First-principles data

At the MACE-MPA-0 (machine-learned potential) level, O3SnTi (Amm2) (remark: without LO-TO splitting) shows a highest Γ-point phonon frequency of 616 cm^-1. Experimentally, O3SnTi (R-3) has a highest zone-centre phonon of 706 cm⁻¹ (powder, 300 K, Raman).
At the r2SCAN meta-GGA level, Cs2F6LiN (Fm-3m) (6 GPa) (remark: without LO-TO splitting) shows a highest Γ-point phonon frequency of 466 cm^-1.
At the MACE-MPA-0+D3(BJ) (machine-learned potential) level, C22H8NiO6S12 (P21/c) (remark: without LO-TO splitting) shows a highest Γ-point phonon frequency of 3200 cm^-1.
At the MACE-MPA-0 (machine-learned potential) level, Rb2SSb2Se3 (P1) (remark: without LO-TO splitting) shows a highest Γ-point phonon frequency of 310 cm^-1.
According to SevenNet-l3i5 (machine-learned potential), GaP3Ta8 (P422) (remark: without LO-TO splitting) has a highest Γ-point phonon frequency of 372 cm^-1.
At the PET-OMAD-S (machine-learned potential) level, PbSe2TeZn2 (Immm) (remark: without LO-TO splitting) shows a highest Γ-point phonon frequency of 182 cm^-1.
According to vdW-DF2, ordered In0.5Ga0.5As (P3m1) (at the lattice parameters of InGaSb2) (remark: without LO-TO splitting) has a highest Γ-point phonon frequency of 147 cm^-1.
According to r2SCAN meta-GGA, KZnCoH6 (P312) (remark: without LO-TO splitting) has a highest Γ-point phonon frequency of 1887 cm^-1.
According to rVV10, C6H22F4N2Sn (P-1) (remark: without LO-TO splitting) has a highest Γ-point phonon frequency of 3095 cm^-1.
At the PET-OMat-S+D3(BJ) (machine-learned potential) level, PbS4Sr3 (P4/mmm) (remark: without LO-TO splitting) shows a highest Γ-point phonon frequency of 240 cm^-1.
At the MACE-MPA-0 (machine-learned potential) level, CrNi5 (P4/mmm) (remark: without LO-TO splitting) shows a highest Γ-point phonon frequency of 267 cm^-1.
At the PET-OMat-S (machine-learned potential) level, WSn2O6 (P42/mnm) (remark: without LO-TO splitting) shows a highest Γ-point phonon frequency of 728 cm^-1.
According to PET-MAD-S 1.6 (machine-learned potential), RbZnBi (P4/nmm) (remark: without LO-TO splitting) has a highest Γ-point phonon frequency of 152 cm^-1.
According to DFT (PBEsol), Al2LaLuO6 (R32) (remark: without LO-TO splitting) has a highest Γ-point phonon frequency of 754 cm^-1.
At the SevenNet-l3i5 (machine-learned potential) level, ZrIr2Si2 (I4/mmm) (remark: without LO-TO splitting) shows a highest Γ-point phonon frequency of 524 cm^-1.
According to PET-OMat-S (machine-learned potential), Cl6K2Pu (P-3m1) (remark: without LO-TO splitting) has a highest Γ-point phonon frequency of 289 cm^-1.
At the DFT (PBEsol) level, Al2CoCu (P4/mmm) (at the lattice parameters of RuCuAl2) (remark: without LO-TO splitting) shows a highest Γ-point phonon frequency of 384 cm^-1.
At the DFT-LDA level, As2AuPt (P-3m1) (remark: without LO-TO splitting) shows a highest Γ-point phonon frequency of 175 cm^-1.
At the r2SCAN meta-GGA level, AlGa2Hf (P4/mmm) (remark: without LO-TO splitting) shows a highest Γ-point phonon frequency of 282 cm^-1.
At the DFT (PBEsol) level, AgBaMg (P4/nmm) (remark: without LO-TO splitting) shows a highest Γ-point phonon frequency of 212 cm^-1.
At the MACE-MPA-0 (machine-learned potential) level, Pt3ZnSb2 (Cmcm) (remark: without LO-TO splitting) shows a highest Γ-point phonon frequency of 183 cm^-1.
According to SevenNet-0 (machine-learned potential), Hg3PbSTe3 (R3m) (remark: without LO-TO splitting) has a highest Γ-point phonon frequency of 214 cm^-1.
At the DFT (PBEsol) level, NbPt6Sn (P4/mmm) (remark: without LO-TO splitting) shows a highest Γ-point phonon frequency of 211 cm^-1.
According to PET-OMat-S (machine-learned potential), CrMg2AuN (P4/mmm) (remark: not the ground state; without LO-TO splitting) has a highest Γ-point phonon frequency of 601 cm^-1.
According to DFT (PBEsol), Cu5Ge (R32) (remark: without LO-TO splitting) has a highest Γ-point phonon frequency of 249 cm^-1.
According to rigid-ion Morse (force field), ZnZrO3 (I4/mcm) (remark: without LO-TO splitting) has a highest Γ-point phonon frequency of 1034 cm^-1.
According to PET-OMat-S (machine-learned potential), Cd2Se3Te3Zn4 (P3m1) (remark: without LO-TO splitting) has a highest Γ-point phonon frequency of 212 cm^-1.
At the PET-OMat-S (machine-learned potential) level, Ge3STe2 (Cm) (remark: without LO-TO splitting) shows a highest Γ-point phonon frequency of 228 cm^-1.
At the SevenNet-l3i5 (machine-learned potential) level, Fe4CoGa5 (P4/mmm) (remark: without LO-TO splitting) shows a highest Γ-point phonon frequency of 235 cm^-1.
At the MACE-MPA-0 (machine-learned potential) level, InLa2Ni4Si3 (P-4m2) (remark: without LO-TO splitting) shows a highest Γ-point phonon frequency of 293 cm^-1.
According to MACE-MPA-0 (machine-learned potential), In2Se6Zn3 (R3) (remark: without LO-TO splitting) has a highest Γ-point phonon frequency of 212 cm^-1.
At the MACE-MPA-0 (machine-learned potential) level, C3Nb3V (R3m) (remark: without LO-TO splitting) shows a highest Γ-point phonon frequency of 632 cm^-1.